Simulation summary

WC gives Co2FeAl (Fm-3m) a magnetic moment of 1.24 Bohr magnetons per atom. When it is measured, the saturation moment per atom is 1.35 μB (polycrystal, 4.2 K, SQUID magnetometry).